Simulation summary

1. R-phase TiNi in P-3, -0.5% strain applied along the [0001] axis: DFT (r2SCAN) cell length a 7.227 Å, unit-cell parameter c 5.301 Å, ρ 6.642 g/cm^3, avg. NN distance r_NN 2.465 Å, minimum first-shell distance around Ti 2.388 Å, longest Ti–X distance (X = first-shell neighbor) 3.208 Å [measured: unstrained TiNi (high-temperature phase, Pm-3m): density = 6.45 g/cm³ (Nitinol, near-equiatomic); unstrained TiNi (P-3): a = 7.341, c = 5.27 Å (diffraction)]